DFT results

Task: estimate the r2SCAN result for PaGe₂ [No. 70].
Answer: average volume per atom 20.9 Å³/atom

Q: What does r2SCAN give for Nb₂Ni₅Cu [No. 123]?
A: The average volume per atom is 12.2 Å³/atom.

Task: estimate the r2SCAN result for Li₂BaSr₂Sc₂O₅Te₂ [No. 139].
Answer: average volume per atom 18.1 Å³/atom

Q: What does B3LYP give for Nb₃S₄ [No. 176]?
A: The average volume per atom is 20.2 Å³/atom.

Q: What does r2SCAN give for Zr₈N₇ [No. 225]?
A: The average volume per atom is 12.9 Å³/atom.

Q: What does r2SCAN+rVV10 give for Ca₂MgCo₂Si₂ [No. 139]?
A: The average volume per atom is 18.9 Å³/atom.

Task: estimate the r2SCAN result for Ni₅AlSe [No. 123].
Answer: average volume per atom 12.0 Å³/atom

Task: estimate the r2SCAN result for Ga3Zr8Si5Te8 [P-4m2].
Answer: average volume per atom 26.9 Å³/atom

Q: What does r2SCAN+rVV10 give for beta-SnSe [No. 63]?
A: The average volume per atom is 26.4 Å³/atom.
In experiments on SnSe (Fm-3m), the volume is 27.27 Å³/atom (diffraction).

Task: estimate the r2SCAN result for Ba₅SrMg₂Si₄O₁₆ [No. 12].
Answer: average volume per atom 14.0 Å³/atom

Q: What does r2SCAN+rVV10 give for Ca₅In₂Sb₆ [No. 55]?
A: The average volume per atom is 30.2 Å³/atom.

Q: What does HSE06 give for TiSiO₂F₄ [No. 67]?
A: The average volume per atom is 19.3 Å³/atom.